DFT results

Crystal; Symmetry; Case; expt.; Method; Remark; Result
Pt2Ni3Cu; P2/m; -; -; DFT-LDA; -; calculated band-gap energy 0.00 eV
matlockite-type BaFI (1 0 0) surface; -; 6.9 Å film; -; PBE+D3(BJ); doubtful: it includes the strain energy of another functional's geometry; surface energy per unit area 0.48 J/m2
trigonal Al₃PAs₂ (112̄0) surface; P3m1; 5.9 Å film; -; DFT (PBE); -; calculated band-gap energy 0.28 eV
hexagonal ScVSe₂Te₂; P6̄m2; Se-site P, 1 in 8; -; PBE+D3(BJ); -; substitutional energy 0.95 eV
trigonal ordered Sn₀.₂₅Ge₀.₆₂₅Si₀.₁₂₅; P3m1; Si-site Sb, 1 in 4; -; PET-OMat-S (machine-learned potential); -; substitutional energy 0.16 eV
Hf3Zr2C5; Immm; (010) surface, 6.9 Å film; -; SevenNet-l3i5 (machine-learned potential); -; surface energy per unit area 1.93 J/m2
orthorhombic HfPtGe₂; Pmn2₁; -; -; DFT (PBE); -; "cell length a 3.856 Å; unit cell dimension b 5.853 Å; unit-cell edge length c 6.482 Å; density ρ 11.78 g/cm³; mean nearest-neighbour distance 2.647 Å; minimum distance between any two atoms 2.606 Å"
rhombohedral GaLaO₃; -; -; -; r2SCAN meta-GGA; -; ΔEf -2.97 eV per atom
orthorhombic TiVSiGe; Pmm2; -; -; r2SCAN meta-GGA; -; ΔEf -0.33 eV per atom
monoclinic TaNbO₅; P2₁/m; -; -; r2SCAN+D3(BJ)-ATM; -; average volume per atom 13.8 A^3/atom
monoclinic SnGe₂Si₁₁C₂; Cm; -; -; MACE-MPA-0 (machine-learned potential); -; average volume per atom 18.6 A^3/atom
HfSSe; P3m1; neutral Se-on-S antisite, under +1.5% of biaxial strain in the (0001) plane, 27-atom cell, from the pure elements; -; SevenNet-0+D3(BJ) (machine-learned potential); -; defect formation energy 0.48 eV
rhombohedral CdZnSeTe (112̄0) surface; R3m; 8.6 Å film; -; PET-OMat-S (machine-learned potential); -; surface energy per unit area 0.23 J/m2
α-GeSe; Pnma; sheet, 3 layers; GeSe (Pnma): electron affinity 4.27 eV (ionisation energy less the band gap); DFT-LDA; -; EA 3.93 eV
chalcopyrite CuInS₂ (1 1 0) surface; I4̄2d; 9.9 Å film; bulk CuInS2 (tetragonal, I-42d): band gap 1.5 eV (direct); DFT (PBE); -; calculated band-gap energy 0.58 eV
rhombohedral TaNb₂N₃ (101̄0) surface; R32; 7.4 Å film; -; r2SCAN meta-GGA; -; calculated band-gap energy 0.00 eV
tetragonal SrHfO₃ (1 0 0) surface; I4/mcm; 5.7 Å film; -; DFT (PBE); doubtful: it includes the strain energy of another functional's geometry; surface energy per unit area 1.11 J/m2
PbSnSSe; R3m; -; -; rVV10; doubtful: it includes the strain energy of another functional's geometry; ΔEf -0.55 eV per atom
RuIr; -; (0001) slab, about 9 Å thick ({0001} on the underlying hexagonal axes), with Co for the outermost Ir; -; DFT (PBEsol); -; "average DOS within approximately ±0.2 eV of the Fermi level 1.331 states/eV per atom; spin polarization near the Fermi level -33.42 %; largest local magnetic moment (spin contribution) 1.611 μ_B"
Cs2MnHF5; I4mm; -; -; HSE06 hybrid DFT; -; net magnetic moment μ 0.33 μB per atom
orthorhombic GaB₂As₃ (1 1 0) surface; Cmc2₁; 5.4 Å film; -; PBE+D4; -; EA 4.35 eV
alpha-Fe (0 0 1) surface; -; 4.2 Å film; -; DFT (PBEsol); -; "average DOS within approximately ±0.2 eV of the Fermi level 1.202 states/eV per atom; spin polarization near the Fermi level -64.98 %; largest local magnetic moment (spin contribution) 2.880 μ_B"
monoclinic TaNbPt₂SSe₇; Pm; -; -; PBE+D3(BJ); -; average DOS within approximately ±0.4 eV of the Fermi level 0.391 states/eV per atom
monoclinic HfTa₄C₅; C2/m; C-site P (next to 6 Ta), 1 in 15; -; DFT (PBEsol); -; substitutional energy 1.60 eV